DFT results

According to r2SCAN, Li2CeSmSe4 (P2/m) has a ΔE_f of -1.93 eV/atom.

At the r2SCAN level, hexagonal YMgSi (P-62m) shows a ΔE_f of -0.56 eV/atom.

At the r2SCAN+rVV10 level, cubic Ag3NbSe4 (P-43m) shows a ΔE_f of -0.44 eV/atom.

At the r2SCAN+rVV10 level, triclinic C17H13FO2 (P-1) shows a ΔE_f of -0.17 eV/atom.

According to r2SCAN, Cr2Co9Ni (P4/mmm) has a ΔE_f of 0.12 eV/atom.

According to r2SCAN+U, monoclinic Fr2NaVF6 (C2/m) has a ΔE_f of -3.14 eV/atom.

At the r2SCAN level, tetragonal PdAgAu2 (P4/mmm) shows a ΔE_f of -0.12 eV/atom.

At the r2SCAN+rVV10 level, Rb2InBr5 (I4mm) shows a ΔE_f of -1.50 eV/atom.

At the r2SCAN+rVV10 level, cubic Tl6MnTaS8 (P-43m) shows a ΔE_f of -0.62 eV/atom.

According to r2SCAN, Sr2Mg4AlSn3 (P-4m2) has a ΔE_f of -0.42 eV/atom.

At the r2SCAN level, cubic YMgPdIn (F-43m) shows a ΔE_f of -0.60 eV/atom.

According to r2SCAN, tetragonal ZrMnIr2 (P4/mmm) has a ΔE_f of -0.78 eV/atom.

According to r2SCAN, Nb2FePtSn2 (I-42d) has a ΔE_f of -0.37 eV/atom.

According to r2SCAN+U, triclinic V2O3F3 (P1) has a ΔE_f of -2.65 eV/atom.

At the r2SCAN level, Y2Sc3Rh2 (C2/m) shows a ΔE_f of -0.60 eV/atom.

According to r2SCAN, tetragonal Sr2NiPd3As4 (P-4m2) has a ΔE_f of -0.77 eV/atom.

At the r2SCAN level, Zr6RhPt (I4/mmm) shows a ΔE_f of -0.49 eV/atom.

At the r2SCAN level, rhombohedral CsSr2IO6 (R3) shows a ΔE_f of -1.82 eV/atom.

According to r2SCAN, triclinic Nd2Mn3Sb4S12 (P-1) has a ΔE_f of -1.03 eV/atom.

At the r2SCAN level, orthorhombic ZrNiIn (Pmma) shows a ΔE_f of -0.50 eV/atom.

At the r2SCAN+rVV10 level, Ba2SrThTe7 (Imm2) shows a ΔE_f of -1.52 eV/atom.

At the r2SCAN level, monoclinic LaNiGa (C2/m) shows a ΔE_f of -0.61 eV/atom.

At the r2SCAN level, orthorhombic LiLaGeO4 (Pbcn) shows a ΔE_f of -2.70 eV/atom.

According to r2SCAN, rhombohedral Sr3LaIr8 (R3m) has a ΔE_f of -0.45 eV/atom.

At the r2SCAN level, tetragonal TaMo7 (P4/mmm) shows a ΔE_f of -0.07 eV/atom.

At the r2SCAN level, L12 ZrAl3 shows a ΔE_f of -0.50 eV/atom. When ZrAl3 (I4/mmm) is measured, the formation enthalpy is -206 kJ/mol (at 298 K, by solution calorimetry).

At the r2SCAN+rVV10 level, monoclinic PbLaO2(NO3) (Cm) shows a ΔE_f of -1.70 eV/atom.

According to r2SCAN+rVV10, rhombohedral Na2HgCdBr6 (R3) has a ΔE_f of -1.15 eV/atom.

At the r2SCAN+rVV10 level, monoclinic La6SiSe2S3 (C2/m) shows a ΔE_f of -2.14 eV/atom.

At the r2SCAN+rVV10 level, C12H17PS3 (P21) shows a ΔE_f of -0.09 eV/atom.

At the r2SCAN level, Ca4N2HBr (R-3m) shows a ΔE_f of -1.29 eV/atom.

According to r2SCAN, orthorhombic Sc3ZrTi (Amm2) has a ΔE_f of 0.07 eV/atom.